orthorhombic manganese phosphide, (001) surface, film thickness 11.7 Å by DFT (PBE) => density of states within about 0.2 eV of the Fermi energy 0.562 states/eV per atom, spin polarization near the Fermi level -35.81 %, maximum spin magnetic moment on a single atom 2.195 μB
alpha-cristobalite-like carbon dioxide, (001) surface, film thickness 4.2 Å by MACE-MPA-0 (machine-learned potential) => E_surf -0.54 J/m^2
cubic Pt3In7 (Im-3m, cubic) by DFT (PBEsol) (remark: doubtful) => density of states within about 0.4 eV of the Fermi energy 0.286 states/eV per atom
trigonal Pd3Ni3GeSi2 (P3, trigonal), arsenic substituting for silicon (next to 3 Ni and 6 Pd), 1 out of 6 by DFT (PBE) => density of states within about 0.4 eV of the Fermi energy 0.263 states/eV per atom
trigonal Zr10Sn7 (P-31m, trigonal), indium substituting for tin (6-fold site), 1 out of 14 by DFT (PBEsol) => substitution energy E_sub 0.93 eV
rhombohedral sodium yttrium sulfide (R-3m, rhombohedral), neutral sodium self-interstitial, 28 atoms per supercell by r2SCAN meta-GGA => largest displacement magnitude among host-lattice atoms 0.409 Å
K2MgCrF6 (I4/mmm) by HSE06 hybrid DFT => maximum spin magnetic moment on a single atom 3.729 μB
InGaAs2 (Cm), (010) surface, 10.4 Å film by PET-OMAD-S (machine-learned potential) => E_surf 0.56 J/m^2
monoclinic ZnCd3TeSe2S (Cm, monoclinic) by PBE+D3 (remark: doubtful: it includes the strain energy of another functional's geometry) => formation energy from the elements -0.59 eV per atom
rhombohedral CaGa2As2 (R-3m, rhombohedral) by rSCAN => calculated largest eigenvalue gap in the neighborhood of the Fermi level 0.224 eV, calculated gap between the highest occupied and lowest unoccupied levels 0.224 eV
BN (F-43m), (110) surface, 14.0 Å film by HSE06@PBE => calculated band-gap energy 3.98 eV; vs expt.: bulk BN (cubic, F-43m): band gap = 6.17 eV (single crystal, indirect, derived from free exciton emission, cathodoluminescence)
Na2SeO4 (Fddd), (010) surface, 12.9 Å film by r2SCAN meta-GGA => E_surf 0.44 J/m^2
hexagonal PbGe2C (P-6m2, hexagonal), (11-20) surface, film thickness 9.8 Å by DFT (PBE) => mean nearest-neighbour (NN) spacing 2.130 Å, z_max − z_min of the slab's atomic positions 9.002 Å, smallest interatomic separation 1.900 Å
B2PN, two-dimensional (2D) nanosheet by r2SCANh => calculated band-gap energy 2.62 eV
monoclinic GdYBr6 (C2, monoclinic), two-dimensional (2D) nanosheet, 1L by PBE+D3(BJ) => valence band maximum below the vacuum level 7.47 eV
SnGe5Si2 (P3m1) by GFN1-xTB (tight binding) => density of states within about 0.4 eV of the Fermi energy 0.125 states/eV per atom
Si3As2P, two-dimensional (2D) nanosheet by DFT (PBEsol) => valence band maximum below the vacuum level 5.39 eV
tetragonal Hf2Ge (I4/mcm, tetragonal), neutral hafnium vacancy, germanium-rich, 24 atoms/cell by DFT-LDA (remark: doubtful: it includes the strain energy of another functional's geometry) => energy of formation 3.46 eV
wurtzite ZnO (P63mc) by DFT (PBE) => cell volume per atom 12.3 Å³ per atom; vs expt.: volume = 11.90 Å³/atom (293 K, diffraction)
tetragonal ordered Si0.75Ge0.25 (P-4m2, tetragonal) by GFN1-xTB (tight binding) => cell volume per atom 22.6 Å³ per atom
tetragonal CdTeMoO6 (P-42_1m, tetragonal) by PBE+D3(BJ) => hole conductivity effective mass (directional harmonic mean) 1.823 m_e
B2 IrAl (Pm-3m, cubic) by DFT (PBEsol) => direction-averaged Drude plasma frequency 4.392 eV, directionally averaged resistivity–mean free path product 22.95 10⁻¹⁶ Ω m²
orthorhombic MnFe2Ni3 (Pmmm, orthorhombic) by MEAM (force field) => compression modulus 174 GPa
orthorhombic diindium pentatelluride (Cmc2_1, orthorhombic), two-dimensional (2D) nanosheet, 1L by DFT-LDA => calculated direct band gap 1.292 eV